| Compound | Space group | Case | Functional | Remark | Calculated direct band gap [eV] | lab value |
|---|---|---|---|---|---|---|
| Na3As-type Rb3As | P6_3/mmc, hexagonal | (0001) facet, thickness t = 5.4 Å | DFT (PBE) | doubtful: the gap is so narrow that the bands may be crossed or inverted | 0.267 | - |
| BaSrZn2O2S2 | Amm2 | - | r2SCAN meta-GGA | - | 2.996 | - |
| WSSe | Imm2, orthorhombic | - | r²SCAN+rVV10 | - | 1.514 | WSSe (alloy, P63/mmc): optical gap 1.77 eV (1 layer, micro-photoluminescence peak) |
| w-BN | P6_3mc, hexagonal | - | PBE0@PBE | - | 10.63 | BN (hexagonal (h-BN), P63/mmc): smallest direct gap 6.4 eV (film, 300 K, photocurrent spectroscopy) |
| ordered Mg0.5Zn0.5Br2 | C2/m, monoclinic | 2D sheet, 1-layer slab | PBE+D3(BJ) | - | 3.608 | - |
| TaNbAs2 | Imm2 | (010) surface, 3.4 Å film | DFT-LDA | doubtful: the gap is so narrow that the bands may be crossed or inverted | 0.116 | - |
| Ge | - | (111) facet, H-passivated thin film, t = 6.6 Å | DFT (PBE) | - | 0.580 | - |
| ordered In0.5Al0.5N | I-42d, tetragonal | (110) facet, thickness t = 9.9 Å | DFT-LDA | - | 1.274 | In0.5Al0.5N (alloy, wurtzite, P63mc): optical gap 2.56 eV (film, sputtered on sapphire, degenerate n-type 10^20-10^21 cm-3, Burstein-Moss shifted) |
| BaCa2As2 | Cmc2_1, orthorhombic | (100) facet, thickness t = 6.9 Å | WC | - | 0.299 | - |
| PbCaO2 | Pmma, orthorhombic | - | RPBE+D3 | - | 1.587 | - |
| Ca2SbCl | P3m1, trigonal | (11-20) facet, thickness t = 6.9 Å | DFT (PBEsol) | - | 1.051 | - |
| ordered WS1.5Te0.5 | Pmc2_1, orthorhombic | - | vdW-DF-C09 | - | 1.342 | - |